r2SCAN predicts that Rb<sub>2</sub>Mn<sub>3</sub>S<sub>4</sub> (Ibam) has a largest atomic moment of 4.10 μB, a magnetisation of 0.00 T and a lead of parallel spins over the best other order of -298 meV per magnetic atom. r²SCAN+U predicts that La2NiO4 (P4/nmm) has a largest atomic moment of 1.58 μB, a magnetisation of 0.00 T and a lead of parallel spins over the best other order of -77 meV per magnetic atom. Measurements on La2NiO4 (P42/ncm) find an ordered moment of 1.7 μB (for Ni, roughly). r2SCAN predicts that Ca<sub>2</sub>VReO<sub>6</sub> (P2<sub>1</sub>/c) has a largest atomic moment of 1.01 μB, a magnetisation of 0.00 T, a size of the spin polarisation at Fermi level of 0.0 % and a lead of parallel spins over the best other order of -104 meV per magnetic atom. r²SCAN+U gives Mo<sub>2</sub>HF<sub>7</sub> (I4<sub>1</sub>md) a largest atomic moment of 1.74 μB, a magnetisation of 0.00 T and a lead of parallel spins over the best other order of -23 meV per magnetic atom. r2SCAN gives Hf<sub>4</sub>CoP (I422) a largest atomic moment of 1.24 μB, a magnetisation of 0.00 T, a size of the spin polarisation at Fermi level of 0.0 % and a lead of parallel spins over the best other order of -85 meV per magnetic atom. r²SCAN+U+rVV10 predicts that MnSbF<sub>8</sub> (Cmmm) has a largest atomic moment of 3.18 μB, a magnetisation of 0.00 T and a lead of parallel spins over the best other order of -4 meV per magnetic atom. r2SCAN gives RbMnCrTe<sub>2</sub> (I-4m2) a largest atomic moment of 4.17 μB, a magnetisation of 0.00 T and a lead of parallel spins over the best other order of -425 meV per magnetic atom. r²SCAN+rVV10 predicts that Dy3ZnC (Pm-3m) (remark: 4f moments left out) has a largest atomic moment of 0.24 μB, a magnetisation of 0.11 T, a size of the spin polarisation at Fermi level of 67 % and a lead of parallel spins over the best other order of 55 meV per magnetic atom. PBE+U predicts that NaV<sub>2</sub>F<sub>6</sub> (P4/n) has a largest atomic moment of 2.16 μB, a magnetisation of 0.46 T and a lead of parallel spins over the best other order of 1 meV per magnetic atom. r²SCAN+rVV10 gives PdTcCl<sub>6</sub> (P-1) a largest atomic moment of 1.84 μB, a magnetisation of 0.00 T and a lead of parallel spins over the best other order of -19.9 meV per magnetic atom. r²SCAN+rVV10 gives UAsTe (I4/mmm) (remark: the magnetic order is undecided) a largest atomic moment of 2.30 μB, a magnetisation of 0.00 T, a size of the spin polarisation at Fermi level of 0.0 % and a lead of parallel spins over the best other order of -2 meV per magnetic atom. In experiments on it, the ordered moment is 1.29 μB (for U, neutron diffraction) and the saturation moment per atom is 0.43 μB (magnetization). r²SCAN+U predicts that CrAsO<sub>4</sub> (Cmcm) has a largest atomic moment of 2.41 μB, a magnetisation of 0.00 T and a lead of parallel spins over the best other order of -7 meV per magnetic atom. r2SCAN predicts that NiMn2FeO6 (R3) has a largest atomic moment of 3.81 μB, a magnetisation of 0.00 T and a lead of parallel spins over the best other order of -160 meV per magnetic atom. r2SCAN gives CsZrCl<sub>3</sub> (P-6m2) a largest atomic moment of 0.50 μB, a magnetisation of 0.00 T and a lead of parallel spins over the best other order of -5 meV per magnetic atom. r2SCAN predicts that CsCrCl<sub>2</sub>F (P3<sub>1</sub>21) has a largest atomic moment of 3.25 μB, a magnetisation of 0.40 T and a lead of parallel spins over the best other order of 37 meV per magnetic atom. r²SCAN+U+rVV10 predicts that Rb<sub>2</sub>MnPdBr<sub>6</sub> (P4/mbm) has a largest atomic moment of 4.49 μB, a magnetisation of 0.00 T and a lead of parallel spins over the best other order of -53 meV per magnetic atom.